Computed values

Task: estimate the r²SCAN result for hexagonal TlYO3 (P63cm) (remark: without LO-TO splitting).
Answer: highest optical phonon frequency at Γ 586 cm⁻¹

Q: What does anisotropic Eliashberg theory in r2SCAN give for cubic TiTc3 (Fm-3m) (spin-orbit: if heavy)?
A: The superconducting transition temperature from anisotropic Eliashberg theory in r2SCAN, including any correction for spin-orbit coupling is 11.6 K.

Task: estimate the HSE06 result for orthorhombic WB6O12 (Pnnm).
Answer: volume 10.3 Å³/atom

Task: estimate the r²SCAN result for the orthorhombic BeSiP2 (010) surface (Pmc21).
Answer: valence band maximum below the vacuum level 5.40 eV

Task: estimate the r²SCAN result for the tetragonal Mg5Hg2Ga (321) surface (I4/mcm).
Answer: work function φ 3.81 eV

Q: What does r²SCAN give for the rhombohedral Co3Ga3O8 (0001) surface (R-3m)?
A: The E_surf is 1.69 J/m^2.

Q: What does r²SCAN give for marcasite-type ruthenium diantimonide?
A: The largest eigenvalue of κ_lat (r2SCAN, phonon BTE, T = 300 K) is 24.55 W/m-K.

Task: estimate the r²SCAN result for rhombohedral Mg10N (R-3m).
Answer: phonon-limited electrical resistivity at room temperature in the lowest-resistivity direction 7.40 μΩ·cm, ρ_max/ρ_min over crystal directions 3.16, electrical resistivity due to phonon scattering at 77 K, calculated with Ziman's formula and the r2SCAN functional 1.18 μΩ·cm, phonon-limited (1/ρ)(dρ/dT) at room temperature from r2SCAN 0.382 % per K, Drude relaxation time at room temperature (r2SCAN) 20.5 fs and intraband plasma energy at the r2SCAN level 4.99 eV

Q: What does r²SCAN give for hexagonal Ti3Se4 (P63/m)?
A: The net spin moment is 0.01 μ_B/atom.

Q: What does r²SCAN give for the cubic Na4Tl4Al6Si6O24BrF (201) surface (P23) (remark: perhaps lowered by a distortion)?
A: The E_surf is 1.17 J/m^2.

Task: estimate the Boltzmann equation in r2SCAN, with Ga's mass set to 27 result for rhombohedral ordered Ga0.5Al1.5O3 (R3) (temperature: 300, grain: 20, mass of: Ga, mass: 27.0).
Answer: κ_l,avg (300 K, BTE, r2SCAN, mass of one element modified) 26.57 W/m-K, maximum directional κ_L at room temperature from the r2SCAN phonon Boltzmann transport equation with one element's mass modified 27.37 W/m-K, smallest principal component of the lattice thermal conductivity tensor at room temperature from the Boltzmann transport equation with r²SCAN and a modified mass for one element 26.16 W/m-K, κ_lat anisotropy ratio (max/min) at room temperature from the r2SCAN phonon BTE with mass substitution on a single element 1.05, isotopically pure average lattice thermal conductivity at room temperature (r2SCAN, BTE, one element's mass changed) 26.64 W/m-K and average phonon linewidth-to-frequency ratio at room temperature from the r2SCAN Boltzmann transport equation with the mass of one element modified 0.89 %

Q: What does r²SCAN give for the rhombohedral yttrium sesquioxide (21-31) surface (R-3)?
A: The E_surf is 1.34 J/m^2.
Experimentally, Y2O3 (cubic, Ia-3) has a mean surface energy of 1.66 J/m² (surface enthalpy).

Q: What does r²SCAN give for monoclinic silver(I) tellurite (P21/c) (remark: without LO-TO splitting)?
A: The highest optical phonon frequency at Γ is 707 cm⁻¹.

Q: What does r²SCAN give for the orthorhombic MgB12C2 (010) surface (remark: may be polar)?
A: The E_surf is 2.69 J/m^2.

Task: estimate the r²SCAN result for ScAlN2 (Pmc21).
Answer: hydrostatic piezoelectric coefficient d_h 21.5 pC/N, minimum principal strain per unit electric field along the polar axis -30.8 pC/N, max. piezoelectric shear coefficient d_shear 78.4 pC/N, maximum thickness-shear electromechanical coupling coefficient k² 50.4 % and thin-film sensor figure of merit (FOM) under substrate clamping 20.5 GV/m

Q: What does HSE06 give for triclinic Ti2Po3O10 (P-1)?
A: The ε_∞ is 5.79, the lowest Γ-point optical vibrational wavenumber is -61 cm⁻¹ and the ω_max(Γ) with LO–TO splitting is 793 cm⁻¹.

Q: What does r²SCAN give for cubic Fe3Zn (Pm-3m)?
A: The formation energy from the elements is 0.02 eV per atom.

Q: What does HSE06 give for Li2BeGeS4 (C2221)?
A: The calculated band-gap energy is 3.43 eV.

Task: estimate the r2SCAN+rVV10 result for orthorhombic silver indium disulfide.
Answer: formation energy from the elements -0.55 eV per atom

Q: What does phonons alone in r2SCAN, at 300 K give for tetragonal Sc4RuGa3 (P4/mmm)?
A: The r2SCAN electron mean free path at room temperature is 12.1 nm.

Q: What does r2SCAN+rVV10 give for Li2SrCa2Ge2Te4Se2 (R-3m) (remark: without LO-TO splitting)?
A: The highest optical phonon frequency at Γ is 334 cm⁻¹.

Q: What does r²SCAN give for rhombohedral Ho6IrO12 (R-3)?
A: The K_0 is 163 GPa.

Q: What does r²SCAN give for orthorhombic Pa2BeB10 (Pbam)?
A: The minimum optical vibrational frequency is 82 cm⁻¹, the highest zone-centre vibrational wavenumber excluding the longitudinal-optical (LO) shift is 1273 cm⁻¹ and the rms vibrational wavenumber is 645 cm⁻¹.

Task: estimate the r²SCAN result for the tetragonal TiZn2Sn (110) surface (P4/mmm).
Answer: E_surf 1.04 J/m^2

Q: What does r2SCAN+rVV10 give for orthorhombic Y3Te2Se2 (Cmmm)?
A: The volume is 29.9 Å³/atom.

Task: estimate the HSE06+D3 result for rhombohedral Li5SrMgBi3 (R3m).
Answer: calculated band-gap energy 0.92 eV

Task: estimate the r2SCAN+rVV10 result for tetragonal SrTe3O8 (P42/m).
Answer: volume 13.1 Å³/atom
When it is measured, the volume is 13.15 Å³/atom (295 K, diffraction).

Q: What does r2SCAN+U give for Ti4O7 (P1)?
A: The mass per unit volume is 4.26 g cm⁻³ and the decomposition energy ΔE_d (compound minus competing phases) is 7 meV/atom.
In experiments on Ti4O7 (triclinic, P-1), the density is 4.32 g/cm³ (X-ray density).

Q: What does perturbation theory (r2SCAN) give for orthorhombic Cu2SiTe2Se (Cmc21)?
A: The optical dielectric constant (AMSET input) is 12.6.

Q: What does r2SCAN+rVV10 give for Sb4Te3 (P-3m1)?
A: The volume is 34.0 Å³/atom.
Experiment gives Sb4Te3 (R-3m) a volume of 31.50 Å³/atom (293 K, diffraction).

Q: What does r2SCAN+rVV10 give for cubic tricalcium diantimonide (P213)?
A: The formation energy from the elements is -1.09 eV per atom.
Experimentally, Ca3Sb2 (phase not stated) has a formation enthalpy of -1.509 eV/atom (298 K).

Task: estimate the r2SCAN+rVV10 result for Cs2SnTe3 (P21/c) (temperature: 300).
Answer: largest eigenvalue of κ_lat (r2SCAN, phonon BTE, T = 300 K) 0.22 W/m-K, Tr(κ_L)/3 of the isotopically pure material at room temperature (BTE, r2SCAN functional) 0.19 W/m-K, four-phonon contribution to the total scattering rate of heat-carrying phonons at room temperature (BTE, r2SCAN) 16.2 %, r2SCAN BTE mean free path Λ_50 at 50% thermal conductivity accumulation at room temperature 10.4 nm, κ_L along a at room temperature (BTE, r2SCAN) 0.17 W/m-K and BTE-calculated b-direction phonon thermal conductivity κ_ph at room temperature in r2SCAN 0.19 W/m-K